Computed values

As measured, GaN (P63mc) has a band gap of 3.4 eV (wurtzite, at Γ).
Q: What does PW91 give for hexagonal GaN?
A: The calculated energy band gap is 1.68 eV.

In experiments on WSSe (P3m1), the optical gap is 1.84 eV (film, 1 layer, photoluminescence band centre).
Q: What does HSE03 give for a sheet of WSSe (space group P3m1) (2 layers)?
A: The calculated energy band gap is 1.58 eV.